{"compound": "WRuRhAl", "space_group": "P4mm", "method": "PET-OMat-S (machine-learned potential)", "elastic stiffness c44 [GPa]": 147.1, "Poisson's ratio (Voigt–Reuss–Hill average)": 0.283, "longitudinal wave velocity of the polycrystalline aggregate [km/s]": 5.744, "transverse wave speed cT in a polycrystalline solid [km/s]": 3.160, "θD from the mean sound velocity [K]": 432.4}
{"compound": "AuAg2In", "space_group": "P-3m1, No. 164", "method": "GGA-PBEsol", "elastic stiffness c44 [GPa]": 28.94, "Poisson's ratio (Voigt–Reuss–Hill average)": 0.396, "longitudinal wave velocity of the polycrystalline aggregate [km/s]": 3.336, "transverse wave speed cT in a polycrystalline solid [km/s]": 1.385, "θD from the mean sound velocity [K]": 177.4}
{"compound": "ordered ZnSe0.5Te0.5", "space_group": "R3m, No. 160", "method": "PET-OMAD-S (machine-learned potential)", "elastic stiffness c44 [GPa]": 20.47, "Poisson's ratio (Voigt–Reuss–Hill average)": 0.305, "longitudinal wave velocity of the polycrystalline aggregate [km/s]": 3.954, "transverse wave speed cT in a polycrystalline solid [km/s]": 2.095, "θD from the mean sound velocity [K]": 237.9}
{"compound": "CuInTe2 (copper indium telluride)", "space_group": "I-42d, No. 122", "method": "GGA-PBEsol", "elastic stiffness c44 [GPa]": 28.35, "Poisson's ratio (Voigt–Reuss–Hill average)": 0.322, "longitudinal wave velocity of the polycrystalline aggregate [km/s]": 3.606, "transverse wave speed cT in a polycrystalline solid [km/s]": 1.846, "θD from the mean sound velocity [K]": 199.0, "measured": "Poisson's ratio = 0.313, longitudinal speed of sound = 3.516 km/s (polycrystal, 295 K, ultrasonic pulse-echo), transverse speed of sound = 1.853 km/s (polycrystal, 295 K, ultrasonic pulse-echo), Debye temperature = 195 K (calorimetric, specific heat)"}
{"compound": "TlBiTe2 (thallium bismuth telluride)", "space_group": "R-3m, No. 166", "method": "PET-OMAD-S (machine-learned potential)", "elastic stiffness c44 [GPa]": 29.68, "Poisson's ratio (Voigt–Reuss–Hill average)": 0.266, "longitudinal wave velocity of the polycrystalline aggregate [km/s]": 2.580, "transverse wave speed cT in a polycrystalline solid [km/s]": 1.457, "θD from the mean sound velocity [K]": 149.6}
{"compound": "NaCl-type titanium monoboride", "method": "GGA-PBEsol", "elastic stiffness c44 [GPa]": 43.95, "Poisson's ratio (Voigt–Reuss–Hill average)": 0.303, "longitudinal wave velocity of the polycrystalline aggregate [km/s]": 8.292, "transverse wave speed cT in a polycrystalline solid [km/s]": 4.411, "θD from the mean sound velocity [K]": 653.5, "measured": "TiB (Pnma): Debye temperature = 662 K (calorimetric, traces of TiB2, low-temperature specific heat)"}
{"compound": "CuAu-ordered In0.5Ga0.5Sb", "method": "PET-OMAD-S (machine-learned potential)", "elastic stiffness c44 [GPa]": 29.86, "Poisson's ratio (Voigt–Reuss–Hill average)": 0.274, "theoretical Vickers hardness (Hv, empirical model) [GPa]": 3.430, "longitudinal wave velocity of the polycrystalline aggregate [km/s]": 3.596, "transverse wave speed cT in a polycrystalline solid [km/s]": 2.007, "θD from the mean sound velocity [K]": 210.6}
{"compound": "InI (indium(I) iodide)", "space_group": "P63/mmc, No. 194", "system": "fixed LaI cell", "method": "MACE-MPA-0 (machine-learned potential)", "elastic stiffness c44 [GPa]": 18.91, "Poisson's ratio (Voigt–Reuss–Hill average)": 0.318, "longitudinal wave velocity of the polycrystalline aggregate [km/s]": 2.584, "transverse wave speed cT in a polycrystalline solid [km/s]": 1.335, "θD from the mean sound velocity [K]": 138.2}
{"compound": "wurtzite ZnSe", "space_group": "P63mc", "method": "PET-OMAD-S (machine-learned potential)", "elastic stiffness c44 [GPa]": 24.67, "Poisson's ratio (Voigt–Reuss–Hill average)": 0.303, "longitudinal wave velocity of the polycrystalline aggregate [km/s]": 4.383, "transverse wave speed cT in a polycrystalline solid [km/s]": 2.328, "θD from the mean sound velocity [K]": 274.9, "measured": "ZnSe (F-43m): longitudinal speed of sound = 4.37 km/s, transverse speed of sound = 2.46 km/s, Debye temperature = 278.5 K (from elastic constants, ultrasonic elastic constants at low temperature); ZnSe (sphalerite, F-43m): Poisson's ratio = 0.28 (CVD material)"}
{"compound": "TaRhCo2", "space_group": "P4/mmm, No. 123", "method": "MACE-MPA-0 (machine-learned potential)", "elastic stiffness c44 [GPa]": 165.8, "Poisson's ratio (Voigt–Reuss–Hill average)": 0.286, "longitudinal wave velocity of the polycrystalline aggregate [km/s]": 5.910, "transverse wave speed cT in a polycrystalline solid [km/s]": 3.235, "θD from the mean sound velocity [K]": 455.2}
{"compound": "AlB2-type niobium diboride", "method": "PET-MAD-S 1.6 (machine-learned potential)", "elastic stiffness c44 [GPa]": 195.8, "Poisson's ratio (Voigt–Reuss–Hill average)": 0.180, "longitudinal wave velocity of the polycrystalline aggregate [km/s]": 7.798, "transverse wave speed cT in a polycrystalline solid [km/s]": 4.873, "θD from the mean sound velocity [K]": 759.4, "measured": "Debye temperature = 701 K"}
{"compound": "ordered Ta0.5Nb0.5N", "space_group": "P-6m2, No. 187", "method": "MACE-MPA-0 (machine-learned potential)", "elastic stiffness c44 [GPa]": 124.2, "Poisson's ratio (Voigt–Reuss–Hill average)": 0.311, "longitudinal wave velocity of the polycrystalline aggregate [km/s]": 7.444, "transverse wave speed cT in a polycrystalline solid [km/s]": 3.898, "θD from the mean sound velocity [K]": 585.2}
{"compound": "rock salt zirconium mononitride", "space_group": "Fm-3m, No. 225", "system": "at a pressure of 5 GPa", "method": "GGA-PBEsol", "elastic stiffness c44 [GPa]": 122.0, "Poisson's ratio (Voigt–Reuss–Hill average)": 0.262, "longitudinal wave velocity of the polycrystalline aggregate [km/s]": 8.240, "transverse wave speed cT in a polycrystalline solid [km/s]": 4.679, "θD from the mean sound velocity [K]": 684.2, "measured": "ZrN (Fm-3m) at ambient pressure: Poisson's ratio = 0.25, Debye temperature = 515 K (calorimetric); ZrN (rock salt, Fm-3m) at ambient pressure: C44 = 138 GPa"}
{"compound": "ZnO", "space_group": "F-43m", "system": "at 15 GPa", "method": "GGA-PBEsol", "elastic stiffness c44 [GPa]": 45.06, "Poisson's ratio (Voigt–Reuss–Hill average)": 0.445, "measured": "ZnO (wurtzite, P63mc) at ambient pressure: Poisson's ratio = 0.353 (Voigt average from measured single-crystal stiffnesses)"}
{"compound": "B2AlPSb2", "space_group": "I-4m2, No. 119", "method": "PET-OMat-S (machine-learned potential)", "elastic stiffness c44 [GPa]": 46.21, "Poisson's ratio (Voigt–Reuss–Hill average)": 0.296, "theoretical Vickers hardness (Hv, empirical model) [GPa]": 6.079, "longitudinal wave velocity of the polycrystalline aggregate [km/s]": 5.453, "transverse wave speed cT in a polycrystalline solid [km/s]": 2.933, "θD from the mean sound velocity [K]": 364.7}
{"compound": "L12 NbIr3", "method": "DFT-LDA", "elastic stiffness c44 [GPa]": 278.4, "Poisson's ratio (Voigt–Reuss–Hill average)": 0.239, "longitudinal wave velocity of the polycrystalline aggregate [km/s]": 5.893, "transverse wave speed cT in a polycrystalline solid [km/s]": 3.450, "θD from the mean sound velocity [K]": 468.5}